Ru₂Te (space group P6₃/mmc, No. 194) was studied in DFT (r2SCAN), where its C33 equals 231.7 GPa, its C44 equals 61.08 GPa, its polycrystalline Poisson's ratio ν (Hill average) equals 0.373, its longitudinal sound speed in the polycrystalline material equals 4.933 km s⁻¹, its S-wave velocity of the polycrystalline material equals 2.218 km s⁻¹ and its Debye temperature from elastic constants equals 285.8 K.
Within EAM (force field), Ta₃W₂Mo (space group Cmmm, No. 65) is found to have an atomic volume of 16.8 Å^3/atom.
Within MACE-MPA-0 (machine-learned potential), Sc2CrMnCSi2 (space group Cm) (Cm order with 100% unlike pairs) is found to have an atomic volume of 14.2 Å^3/atom.
Within DFT (LDA), germanium(IV) selenide (space group P4₁2₁2, No. 92) is found to have a hole eff. mass (directional harmonic avg.) of 0.587 m_e and a median energy of optical transitions of 3.620 eV.
Within hybrid DFT (HSE06), Ca₂Si₃O₈ (space group C2/m, No. 12) ((001) plane strained biaxially by -1%) is found to have a length of lattice vector a of 10.90 Å, a b-axis length of 5.524 Å, a lattice constant c of 4.691 Å, a ρ_calc of 3.639 g/cc, an avg. NN distance rNN of 1.833 Å and a minimum distance from Ca to its nearest neighbors of 2.223 Å.
In experiments on LaAg3Al2 (P6/mmm), the volume is 20.21 Å³/atom (diffraction). Within PET-MAD-S 1.6 (machine-learned potential), LaAg₃Al₂ (space group P6/mmm, No. 191) is found to have an atomic volume of 20.1 Å^3/atom.
Within DFT (LDA), half-Heusler MgCuSb (space group F-43m) (-1.5% biaxial strain in the (001) plane) is found to have a density of states within about 0.2 eV of the Fermi energy of 0.147 states/eV per atom, a strain energy of 3.206 meV/atom and a half-trace of the in-plane stress tensor (compression negative) of -1.892 GPa.
Within DFT-PBEsol, BaAu₃Ni₂ (space group P6/mmm, No. 191) is found to have an atomic volume of 18.5 Å^3/atom.
Measurements on unstrained FeCo (phase not stated) find a saturation moment per atom of 2.4 μB (293 K). FeCo (space group R3̄m, No. 166) (with the lattice vectors of FePt) was studied in DFT-PBEsol, where its net magnetic moment μ equals 2.24 μB/atom.
ordered In₀.₂₅Ga₀.₁₂₅Al₀.₆₂₅N (space group Cm, No. 8) was studied in DFT (r2SCAN), where its lowest optical phonon frequency at Γ (imaginary shown as negative) equals 93.35 cm⁻¹, its average electronic part of the relative permittivity equals 4.984 and its mean long-wavelength refractive index equals 2.232.
Within PET-OMat-S (machine-learned potential), Pd₆CuAu (space group P2/m, No. 10) (remark: without LO-TO splitting) is found to have a top zone-centre optical mode of 221 cm⁻¹.
Experiment gives C6H4F8N2O6 (P-1) a volume of 11.69 Å³/atom (293 K, diffraction). C6H4F8N2O6 (space group P-1) was studied in HSE06+D3(BJ), where its atomic volume equals 11.4 Å^3/atom.